HfVNi6 in P-6m2, hexagonal was studied in PBEsol, where its magnetic moment equals 0.07 μB per atom. ilmenite-type MnSnO3 in R-3 (+3% biaxial strain in the (0001) plane) was studied in mBJ, where its magnetic moment equals 0.00 μB per atom. LuCoGe in Pnma was studied in PBE, where its magnetic moment equals 0.00 μB per atom. Within PBE, TiZr2Si in R-3m, rhombohedral (remark: not the ground state) is found to have a magnetic moment of 0.00 μB per atom. Fe2RuPd2Ni3 in Pmm2, orthorhombic (+1.5% equibiaxial strain in (010)) was studied in LAK, where its magnetic moment equals 1.39 μB per atom. Cs2AuMnCl6 in P-3m1, trigonal (2 GPa) was studied in PBEsol, where its magnetic moment equals 0.42 μB per atom. Within PBE, V3Mn3Sn2 in Pm, monoclinic (uniaxial strain ε = +1% along [010]) (remark: doubtful) is found to have a magnetic moment of 0.59 μB per atom. Hf3Cr3C4 in P3m1, trigonal was studied in LDA (remark: doubtful), where its magnetic moment equals 0.19 μB per atom. CuF2 in Pbca, orthorhombic was studied in rVV10, where its magnetic moment equals 0.00 μB per atom. In experiments on unstrained Fe5B2P (tetragonal Cr5B3 type, I4/mcm), the saturation moment per atom is 1 μB (ceramic, 5 K, SQUID magnetometry). Within LAK, Fe5B2P in I4/mcm, tetragonal (+4.5% equibiaxial strain in (001)) is found to have a magnetic moment of 1.48 μB per atom. Fe6CoMnNi2 in P4mm, tetragonal was studied in rSCAN, where its magnetic moment equals 2.22 μB per atom. CoCu3 in Cmme, orthorhombic was studied in vdW-DF, where its magnetic moment equals 0.42 μB per atom. When unstrained SrRuO3 (orthorhombic perovskite, Pnma) is measured, the saturation moment per atom is 0.28 μB. tetragonal perovskite SrRuO3 in I4/mcm, tetragonal (-2.4% equibiaxial strain in (100)) was studied in PBE, where its magnetic moment equals 0.34 μB per atom. When unstrained Fe (Im-3m) is measured, the saturation moment per atom is 2.22 μB (magnetization). bcc Fe (uniaxial strain ε = -3.6% along [001]) was studied in PBEsol, where its magnetic moment equals 2.09 μB per atom. Fe2CoNiB4 in Pm, monoclinic (+2% equibiaxial strain in (001)) was studied in r²SCAN (remark: doubtful), where its magnetic moment equals 0.29 μB per atom. Within PBEsol, siderite (FeCO3) in R-3c (-0.8% biaxial strain in the (0001) plane) is found to have a magnetic moment of 0.80 μB per atom. Within r²SCAN, Cs4CdNi3F12 in R-3m, rhombohedral (+3.6% equibiaxial strain in (0001)) is found to have a magnetic moment of 0.30 μB per atom. GdVO4 in I41/amd was studied in PBE, where its magnetic moment equals 1.17 μB per atom. Within PBEsol, La2NiSiO6 in P4/mmm, tetragonal is found to have a magnetic moment of 0.05 μB per atom. Nb3Cr8Al in R3m, rhombohedral was studied in PBE, where its magnetic moment equals 0.00 μB per atom. Within PBE+U, K5CoO4 in Pmn21 is found to have a magnetic moment of 0.00 μB per atom. CoMnAs2 in Pmn2_1, orthorhombic (16 GPa) was studied in PBEsol, where its magnetic moment equals 0.20 μB per atom. Within HSE06, an isolated sheet of CdNi2Br6 is found to have a magnetic moment of 0.44 μB per atom. Ti2Ta2Co2C in I-4m2, tetragonal was studied in PBE, where its magnetic moment equals 0.02 μB per atom. K4CoGe2O7 in P-1, triclinic was studied in PBE+U, where its magnetic moment equals 0.21 μB per atom. As measured, Co (Fm-3m) has a saturation moment per atom of 1.7 μB (fcc, bulk phase value). Within LDA, β-Co is found to have a magnetic moment of 1.60 μB per atom. Within r²SCAN, ScVBr6 in P-31m, trigonal is found to have a magnetic moment of 0.25 μB per atom. Within rev-vdW-DF2, FeNbSe4 in P-6m2, hexagonal (-1.2% equibiaxial strain in (0001)) is found to have a magnetic moment of 0.25 μB per atom. Within r²SCAN, Fe4TeSeO12 in Cmmm, orthorhombic is found to have a magnetic moment of 0.64 μB per atom. Within PBE, OsFe2Si2P10 in P-1, triclinic is found to have a magnetic moment of 0.00 μB per atom. V2RuFe in P4/mmm, tetragonal (-1.6% equibiaxial strain in (100)) was studied in PBE, where its magnetic moment equals 0.31 μB per atom. La2RuAlO6 in I4/m, tetragonal (+0.75% equibiaxial strain in (001)) was studied in PBE, where its magnetic moment equals 0.10 μB per atom.